Calculated properties

Calculations on InScAl<sub>2</sub>N<sub>4</sub> in No. 166 with PBEsol yield a volume of 10.1 Å³ per atom. Calculations on Ti in No. 191 with LDA yield a volume of 15.8 Å³ per atom. When Ti (P63/mmc) is measured, the volume is 17.64 Å³/atom (diffraction). With PW91, we obtain for ordered Ga<sub>0.5</sub>Al<sub>0.5</sub>P in No. 115 a volume of 21.1 Å³ per atom. Calculations on SrPd5 in P6/mmm with rev-vdW-DF2 yield a volume of 18.8 Å³ per atom. When it is measured, the volume is 18.37 Å³/atom (diffraction). With PET-OMAD-S (machine-learned potential), we obtain for cubic antiperovskite Ca<sub>3</sub>NBi a volume of 22.7 Å³ per atom. In experiments on Ca3NBi (Pm-3m), the volume is 23.36 Å³/atom (diffraction). With PBEsol, we obtain for CuPt-ordered In<sub>0.5</sub>Al<sub>0.5</sub>P a volume of 22.8 Å³ per atom. With LAK, we obtain for BaMg<sub>2</sub>Sb<sub>2</sub> in No. 164 (under 3 GPa) a volume of 31.4 Å³ per atom. Experiment gives BaMg2Sb2 (P-3m1) at ambient pressure a volume of 31.92 Å³/atom (diffraction). Calculations on Fe in No. 225 with MACE-MPA-0 (machine-learned potential) yield a volume of 10.3 Å³ per atom. Measurements on Fe (Im-3m) find a volume of 11.73 Å³/atom (diffraction). Calculations on Ti<sub>2</sub>C in No. 166 with PBEsol yield a volume of 12.8 Å³ per atom. Calculations on Pd2AuSbSn in P3m1 with BLYP yield a volume of 22.1 Å³ per atom. With PBEsol, we obtain for ZrSiC<sub>2</sub> in No. 156 (under biaxial strain of -3% in the (0001) plane) a volume of 12.8 Å³ per atom. Calculations on cristobalite-type BAsO<sub>4</sub> in No. 82 (under 3 GPa) with PET-OMat-S (machine-learned potential) yield a volume of 11.4 Å³ per atom. Experimentally, BAsO4 (I-4) at ambient pressure has a volume of 11.26 Å³/atom (diffraction). With LDA, we obtain for In3As2Sb in I-4m2 a volume of 29.1 Å³ per atom. Calculations on CsCl-type CuSc with MACE-MPA-0 (machine-learned potential) yield a volume of 17.3 Å³ per atom. Experiment gives it a volume of 17.26 Å³/atom (diffraction). Calculations on Os in No. 194 with PBE yield a volume of 14.3 Å³ per atom. In experiments on it, the volume is 13.99 Å³/atom (diffraction). With PBE, we obtain for hcp Y (under 1 GPa) a volume of 32.0 Å³ per atom. As measured, Y (P63/mmc) at ambient pressure has a volume of 33.79 Å³/atom (diffraction). Calculations on ScAuSn in P63/mmc with MACE-MPA-0 (machine-learned potential) yield a volume of 20.9 Å³ per atom. In experiments on ScAuSn (F-43m), the volume is 22.04 Å³/atom (diffraction). With LDA, we obtain for antiperovskite Sr<sub>3</sub>NSb a volume of 26.3 Å³ per atom. With AM05, we obtain for YGaN<sub>2</sub> in No. 115 (under 2.5 GPa) a volume of 14.2 Å³ per atom. With PET-OMAD-S (machine-learned potential), we obtain for Zn4SeO3 in P-43m a volume of 13.9 Å³ per atom. Calculations on NaNCSe in R3m with PBEsol yield a volume of 21.6 Å³ per atom. Calculations on ordered CaSe<sub>0.75</sub>S<sub>0.25</sub> in No. 221 with PBEsol yield a volume of 24.6 Å³ per atom. With PBE, we obtain for TaTi<sub>2</sub>B<sub>6</sub> in No. 166 a volume of 8.8 Å³ per atom. With PBEsol, we obtain for MoCoCu<sub>2</sub> in No. 99 a volume of 12.0 Å³ per atom.